Computed values

According to SG4, CuInGe₂O₆ in R3 has a volume of 10 Å³/atom.

According to PBEsol, ordered Ge₀.₅Sn₀.₅S₀.₇₅Se₀.₂₅ in R3m has a volume of 22 Å³/atom.

At the HSE12 level, aluminum antimonate in Cmmm shows a volume of 10 Å³/atom.

At the PET-OMat-S (machine-learned potential) level, Sc₂CoPt₃Ag₂ in Fmmm shows a volume of 16 Å³/atom.

At the optPBE-vdW level, Li₂AgSbS₄ in I4̄2m shows a volume of 23 Å³/atom.

According to PBEsol, ordered YTe₀.₅Se₀.₅ in P4mm has a volume of 26 Å³/atom.

According to PBEsol, ordered Mg₀.₂₅Cd₀.₂₅Hg₀.₅Se in I4̄2m (ε_[100] = -0.8%, uniaxial) has a volume of 28 Å³/atom.

At the GFN1-xTB (tight binding) level, ordered Sn₀.₂₅Si₀.₂₅Ge₀.₅ in P3m1 (pressure: 1.5 GPa) shows a volume of 25 Å³/atom.

According to PBEsol, CsAgHfF₆ in P312 has a volume of 22 Å³/atom.

At the HISS level, HfRh₂Zn in Fm3̄m shows a volume of 15 Å³/atom.

According to rigid-ion Morse (force field), CaGe2O5 in P-1 (+1% biaxial strain in the (100) plane) has a volume of 12 Å³/atom. As measured, unstrained CaGe2O5 (P-1) has a volume of 11.35 Å³/atom (diffraction).

At the PBEsol level, BaAg₂HfSe₃S in P1 shows a volume of 26 Å³/atom.

At the AM05 level, ZnSbTe in Pmn2₁ shows a volume of 26 Å³/atom.

According to SevenNet-l3i5 (machine-learned potential), ordered Ga₀.₅Al₀.₅BSb₂ in Amm2 has a volume of 24 Å³/atom.

According to r2SCAN+D4, seleninyl fluoride in Pca2₁ (pressure: 8 GPa) has a volume of 12 Å³/atom. When SeOF2 (Pca21) at ambient pressure is measured, the volume is 16.44 Å³/atom (diffraction).

According to optPBE-vdW, ZrHfNbN3 in P3m1 (-2.25% biaxial strain in the (0001) plane) has a volume of 11 Å³/atom.

According to PET-OMAD-S (machine-learned potential), ordered In₀.₅Ga₀.₅As₀.₅Sb₀.₅ in I2₁2₁2₁ has a volume of 28 Å³/atom.

At the PET-MAD-S 1.6 (machine-learned potential) level, PbCdSe₂ in P4/nmm shows a volume of 26 Å³/atom.

According to r2SCAN, Ga3Al5As4Bi4 in R3m has a volume of 27 Å³/atom.

At the LDA level, γ-GaSe in R3m shows a volume of 23 Å³/atom. Measurements on GaSe (P63/mmc) find a volume of 24.13 Å³/atom (diffraction).

According to r2SCAN+SOC, Pd₃Se₂ in R32 has a volume of 19 Å³/atom.

According to HSE06, VPdNi₂Ge₂ in P4mm (pressure: 15 GPa) has a volume of 12 Å³/atom.

According to PBEsol, Rh₂CuSi in Immm has a volume of 12 Å³/atom.

According to LDA, HfPtZn₂ in Fm3̄m has a volume of 15 Å³/atom.

According to TM, Al₂BAs₃ in Imm2 has a volume of 19 Å³/atom.

According to r2SCAN, Li2RaGeSe4 in I-42m (+0.8% biaxial strain in the (001) plane) has a volume of 27 Å³/atom.

According to PET-OMAD-S (machine-learned potential), MgPbP₂ in I4̄2d has a volume of 26 Å³/atom.

At the r2SCAN+rVV10 level, Mn6N in P-31m shows a volume of 10 Å³/atom.

At the vdW-DF-cx level, ordered In₀.₅Al₀.₅Sb₀.₂₅As₀.₇₅ in Cm shows a volume of 27 Å³/atom.

At the r2SCAN+rVV10 level, Bi₂SbAsSe₂Te₄ in Pm shows a volume of 31 Å³/atom.

At the MACE-MPA-0 (machine-learned potential) level, BaHfSe₃ in R3̄c shows a volume of 28 Å³/atom.

At the r2SCAN level, NiIn₄ in Pm3̄m shows a volume of 24 Å³/atom.